Simulation summary

- Ru2VO4F2 (space group Pnnm): r2SCAN+U formation energy -1.86 eV/atom
- tetragonal SmTc₂Si₂ (space group I4/mmm), (105) face: r2SCAN surface energy 1.79 J/m2
- cubic BeAl₂O₄ (space group Fd-3m): HSE06 calculated direct gap E_g^dir 8.65 eV [expt.: BeAl2O4 (chrysoberyl, Pnma): band gap 9.0 eV (single crystal)]
- orthorhombic LaBiRuO₅ (space group Pnma): r2SCAN+rVV10 density ρ 7.13 g cm⁻³, E_compound − E_competing phases 121 meV per atom, cohesive energy per atom 5.44 eV/atom
- trigonal WMo₆Re₂C₉ (space group P321): r2SCAN magnetic moment per atom 0.00 μ_B/atom
- CaNiMoO6 (space group P-1): r2SCAN+U (remark: the magnetic order is undecided) magnetic moment per atom 0.11 μ_B/atom
- monoclinic Pd₃C₂ (space group C2/m): r2SCAN calculated VBM–CBM gap 0.00 eV
- hexagonal Ta₂Mn₃Ge (space group P6₃/mmc), double counting: fixed, bands: r2scan, kelvin: 600: r2SCAN+DMFT at 600 K with a fixed double counting magnetic-ion contribution to the states at the poorer edge of the DMFT gap (0 if there is no gap or a wide band sets it) 0.00 %
- trigonal Mn₃CrTe₆ (space group P-31c): r2SCAN atomic volume 26.3 Å³ per atom
- Fe2CrO6 (space group R3m): r2SCAN+U magnetic moment per atom 0.00 μ_B/atom
- tetragonal Be₃Zr₂O₇ (space group P-42₁m), (211) face: r2SCAN surface energy 1.44 J/m2
- tetragonal Sr₅Ru₃ (space group I4/mcm): r2SCAN atomic volume 30.8 Å³ per atom
- quartz-type BPO4 (space group P3121): HSE06 magnetic moment per atom 0.00 μ_B/atom
- cubic NaFeAlH₆ (space group F-43m), (210) face, NSP calculation: r2SCAN surface energy 0.64 J/m2
- tetragonal FeCoB (space group P4/mbm): revTPSS maximum local magnetic moment 1.99 μB, magnetic polarization J 1.41 T, magnitude of the spin polarization at the Fermi level 44 %, energy change from FM to the most stable non-FM ordering 66 meV per magnetic atom
- NaCoTaO4 (space group P21/c): r2SCAN+U (remark: the magnetic order is undecided) maximum local magnetic moment 2.60 μB, magnetic polarization J 0.45 T, energy change from FM to the most stable non-FM ordering -1 meV per magnetic atom
- rhombohedral SiP₂O₇ (space group R-3): r2SCAN atomic volume 11.6 Å³ per atom [expt.: SiP2O7 (P21/c): volume 11.01 Å³/atom (diffraction)]
- monoclinic BeB₂C₂ (space group Pm): r2SCANh atomic volume 7.9 Å³ per atom
- Ta2WO7 (space group P-1): r2SCAN+rVV10 density ρ 9.39 g cm⁻³, E_compound − E_competing phases 55 meV per atom, cohesive energy per atom 7.28 eV/atom
- orthorhombic Sc₂MoN₃ (space group C222): r2SCAN atomic volume 10.8 Å³ per atom
- orthorhombic CsCuS (space group Cmcm): r2SCAN+rVV10 G 6 GPa, elastic modulus (E) 18 GPa
- LaBiSbO6 (space group C2/c): r2SCAN+rVV10 formation energy -2.11 eV/atom
- triclinic Ga₃Al₅O₁₂ (space group P-1): r2SCANh calculated direct gap E_g^dir 6.30 eV, density ρ 5.03 g cm⁻³, E_compound − E_competing phases 16 meV per atom
- tetragonal Ti₂RuO₆ (space group P4₂/mnm): r2SCAN+U calculated direct gap E_g^dir 0.65 eV
- monoclinic SnSiF (space group P2): r2SCAN+rVV10 formation energy -1.27 eV/atom
- triclinic Cu₃ZrO₄ (space group P-1): r2SCAN maximum local magnetic moment 0.36 μB, magnetic polarization J 0.00 T, energy change from FM to the most stable non-FM ordering -14 meV per magnetic atom
- Rh4O3 (space group R32): r2SCAN magnetic moment per atom 0.00 μ_B/atom
- cubic Ag₃CuTeS (space group I2₁3): HSE06+D3 magnetic moment per atom 0.00 μ_B/atom
- trigonal K₅BaNb₆O₁₈ (space group P-3m1): r2SCAN min. plasma freq. over all directions 1.93 eV, max. eigenvalue of the ω_p tensor 2.31 eV, a-axis plasma frequency 2.31 eV, plasma frequency for light polarized along b 2.31 eV, ω_p (E ∥ c) 1.93 eV, square root of the Fermi-surface average of v_F² 3.81 10⁵ m/s
- cubic Co₃Ni (space group Pm-3m), double counting: fixed, bands: r2scan, kelvin: 600: r2SCAN+DMFT at 600 K with a fixed double counting magnetic-ion contribution to the states at the poorer edge of the DMFT gap (0 if there is no gap or a wide band sets it) 0.00 %
- orthorhombic BaAu₂GeS₄ (space group C222₁): HSE06 calculated VBM–CBM gap 1.75 eV
- orthorhombic TiNb₂Fe₆Sn₃ (space group Immm), double counting: fixed, bands: pbesol, kelvin: 600: PBEsol+DMFT at 600 K with a fixed double counting magnetic-ion contribution to the states at the poorer edge of the DMFT gap (0 if there is no gap or a wide band sets it) 0.00 %